Computed values

cesium hexaiodostannate (Cs2SnI6) (Fm-3m, no. 225), ε_biax = +1% in the (110) plane, all other strains zero
functional: PBE+D3
elastic strain energy: 0.794 meV per atom
mean in-plane stress σ_∥ (positive = tensile): 0.258 GPa

Er2CH2 (I-4m2)
functional: DFT (PBEsol)
V/N: 20.3 A^3/atom

WMoO4 (P-6m2, no. 187), uniaxial strain ε = -1% along [1-100]
functional: DFT-LDA
wavenumber of the lowest-lying optical phonon at the Brillouin zone centre (negative if imaginary): 33.02 1/cm

Heusler MnPd2Sb, uniaxial strain ε = +1.6% along [001]
functional: DFT (PBEsol)
mean density of states in a window of roughly ±0.2 eV centred on E_F: 0.428 states/eV per atom
mean Fermi speed: 5.367 10⁵ m/s
spin polarisation in the vicinity of the Fermi level: -14.86 %
maximum atom-resolved spin moment: 3.926 μ_B
elastic strain energy: -0.403 meV per atom
longitudinal stress in uniaxial tension (+) or compression (−): -0.338 GPa
expt.: unstrained MnPd2Sb (Fm-3m): ordered moment 4.4 μB (for Mn, magnetic and neutron diffraction study)

Hf2ZrTi2N5 (Cm, no. 8), (010) biaxial strain, ε = +2.4%
functional: DFT (PBE)
cell length a: 10.18 Å
unit-cell edge length b: 4.408 Å
lattice constant c: 7.208 Å
volumetric mass density: 8.900 g/cm3
mean NN distance: 2.205 Å
shortest N nearest-neighbour distance: 2.204 Å

Ge3N4 (P31c)
functional: DFT (PBEsol)
formation energy: -0.20 eV atom⁻¹
expt.: Ge3N4 (phase not stated): formation enthalpy -15.1 kcal/mol (298 K)

PdCuIn (P3m1, no. 156), using the AuCuIn cell parameters
functional: DFT (PBE)
remark: doubtful
mean Fermi speed: 8.372 10⁵ m/s

CdMn2ZnSe4 (Pm, no. 6), (100) biaxial strain, ε = +3%
functional: DFT (PBE)
maximum atom-resolved spin moment: 4.127 μ_B
elastic strain energy: 12.09 meV per atom
mean in-plane stress σ_∥ (positive = tensile): 2.520 GPa

Mg2GeSiO6 (Cc, no. 9), under uniaxial strain of +3.6% in the [010] direction, other dimensions fixed
functional: DFT (PBE)
elastic strain energy: 5.069 meV per atom
longitudinal stress in uniaxial tension (+) or compression (−): 3.984 GPa

Ni3Ag3Sn2 (Pm), +2.4% biaxial strain in the (001) plane
functional: DFT (PBE)
cell length a: 5.497 Å
unit-cell edge length b: 4.502 Å
lattice constant c: 5.410 Å
volumetric mass density: 9.162 g/cm3
mean NN distance: 2.635 Å
shortest Ni nearest-neighbour distance: 2.558 Å

Ge2NF (Aem2, no. 39)
functional: rev-vdW-DF2
cell length a: 7.728 Å
unit-cell edge length b: 5.474 Å
lattice constant c: 5.597 Å
volumetric mass density: 5.001 g/cm3
mean NN distance: 2.004 Å
shortest Ge nearest-neighbour distance: 1.945 Å

W3MoO12 (Cm, no. 8), at a pressure of 7.5 GPa
functional: HSE06@PBE
remark: doubtful: the cells may differ in a second way, such as a distortion that only some of them made, so their differences needn't come from the stated change
calculated direct band gap: 2.872 eV

orthorhombic zinc silicon nitride (Pna2_1, no. 33), (010) biaxial strain, ε = +1.6%
functional: MACE-MPA-0 (machine-learned potential)
V/N: 10.9 A^3/atom

AgTe3 (Im-3m, no. 229)
functional: DFT (PBE)
V/N: 29.0 A^3/atom
expt.: AgTe3 (R3m): volume 28.44 Å³/atom (diffraction)

Ag2Ca2SbAs (Pmm2, no. 25)
functional: MACE-MPA-0 (machine-learned potential)
Voigt–Reuss–Hill shear modulus: 18.41 GPa
Young's modulus (Voigt–Reuss–Hill average): 47.94 GPa
Poisson's ratio (Voigt–Reuss–Hill average): 0.302
longitudinal acoustic velocity (polycrystalline average): 3.454 km s⁻¹
S-wave velocity of the polycrystalline material: 1.839 km s⁻¹
Debye temperature from elastic constants: 209.1 K

Ge5SiN8 (R-3m, no. 166), uniaxial strain ε = -3.6% along [1-100]
functional: rSCAN
m_e*: 0.36 mₑ